Calculated properties

ordered GaTe0.5Se0.5 (P6_3mc), sheet, 2 layers
functional: HSE06@PBE
remark: doubtful
electron affinity (EA): 4.19 eV

pentalithium aluminate (Li5AlO4) (Pmmn), (010) facet, 9.6 Å film
functional: WC
electron affinity (EA): 1.51 eV

(11-20) wurtzite indium arsenide surface, 4.3 Å film
functional: LDA
electron affinity (EA): 3.67 eV
experiment: InAs (cubic, F-43m): electron affinity = 4.9 eV

(100) PbSnSe2 surface (P4/nmm), 8.7 Å film
functional: PBEsol
electron affinity (EA): 3.72 eV

(11-20) wurtzite gallium antimonide surface, 8.6 Å film
functional: PBEsol
electron affinity (EA): 3.91 eV
experiment: GaSb (zinc blende, F-43m): electron affinity = 4.06 eV

lanthanum niobate (LaNbO4) (I4_1/a), (001) facet, 14.7 Å film
functional: LDA
electron affinity (EA): 3.41 eV

(11-20) ordered Ga0.5Al0.5N surface (P3m1), 7.9 Å film
functional: LDA
electron affinity (EA): 3.84 eV

Ga3PAsSb (Cm), (010) surface, 6.2 Å film
functional: PBEsol
electron affinity (EA): 4.76 eV

γ-InSe (R3m), sheet, 3 layers
functional: HSE06@PBE
electron affinity (EA): 4.50 eV
experiment: InSe (layered, R3m): electron affinity = 4.45 eV (few layers)

Mo3S4Se2, neutral Mo vacancy (next to 3 S and 3 Se) in a sheet, 27-atom cell
functional: PBEsol
electron affinity (EA): 5.28 eV

(11-20) MgInAlO4 surface (R3m), 8.2 Å film
functional: PBEsol
electron affinity (EA): 3.87 eV

(010) m-hafnium oxide surface, 10.4 Å film
functional: PBEsol
electron affinity (EA): 1.81 eV
experiment: HfO2 (phase not stated): electron affinity = 2.7 eV

alpha-mercurous molybdate, sheet, 2 layers
functional: rev-vdW-DF2
electron affinity (EA): 5.11 eV

As3Sb3Se4Te5, sheet
functional: vdW-DF-C09
remark: doubtful
electron affinity (EA): 4.13 eV

(111) silicon-I surface, 9.4 Å film, hydrogen-capped
functional: LDA
electron affinity (EA): 3.68 eV

ZrSSe (P3m1), sheet, 2 layers
functional: LDA
remark: doubtful
electron affinity (EA): 5.49 eV

(101) Li2PdH4 surface (I4/mmm), 7.4 Å film
functional: SCAN
electron affinity (EA): 3.45 eV

boron nitride (BN) (P-6m2), sheet, 2 layers
functional: LDA
remark: doubtful
electron affinity (EA): 1.84 eV
experiment: BN (cubic, F-43m): electron affinity = -0.3 eV

(100) ordered Ga0.4Al0.6P0.6As0.4 surface (Imm2), 4.0 Å film
functional: PBE0@PBE
electron affinity (EA): 3.10 eV

ZnS, (10-10) film, about 13 Å thick, with Te for the outermost S
functional: PBE
electron affinity (EA): 3.68 eV

MgGeSi2O6 (R3), sheet, 1 layer
functional: LDA
remark: doubtful
electron affinity (EA): 1.10 eV

(100) Sr2CN2Cl2 surface (C2/m), 4.8 Å film
functional: HSE06@PBE
electron affinity (EA): 1.41 eV

1T-tin diselenide (P-3m1), sheet, 4 layers
functional: LDA
electron affinity (EA): 5.46 eV
experiment: SnSe2 (P-3m1): electron affinity = 5.18 eV (n-type)

AlN, (001) film, about 10 Å thick
functional: PBE0@PBE
electron affinity (EA): 0.88 eV

(11-20) ordered Mg0.5Cd0.25Zn0.25O surface (R3m), 6.2 Å film
functional: vdW-DF
electron affinity (EA): 4.01 eV

(11-20) MgZn2Te3 surface (P3m1), 8.7 Å film
functional: r²SCAN
electron affinity (EA): 3.14 eV

AlP, sheet
functional: SCAN
electron affinity (EA): 2.78 eV

(001) Th2S3-type titanium(III) oxide surface (Pnma), 16.4 Å film
functional: AM05
electron affinity (EA): 3.13 eV

MoSSe (P-3m1), sheet, 4 layers
functional: LDA+SOC
electron affinity (EA): 4.94 eV

RuTe2 (Pa-3), (001) surface, 12.8 Å film
functional: r2SCAN+rVV10
electron affinity (EA): 4.54 eV

alpha-gallium germanium telluride, sheet, 2 layers
functional: LDA
electron affinity (EA): 4.22 eV

monoclinic AlNbO4 (C2/m), (100) surface, 17.4 Å film
functional: vdW-DF-cx
electron affinity (EA): 4.50 eV